First-principles data

Calculations on TaTiV<sub>2</sub>N<sub>4</sub> (Pmm2, orthorhombic) with optPBE-vdW yield a density of states within about 0.2 eV of the Fermi level of 0.583 states/eV per atom.

Experiment gives unstrained CdO (Fm-3m) a volume of 12.95 Å³/atom (diffraction). With r2SCAN, we obtain for B1 CdO (-2.4% uniaxial strain along [001]) a volume of 12.9 Å³/atom.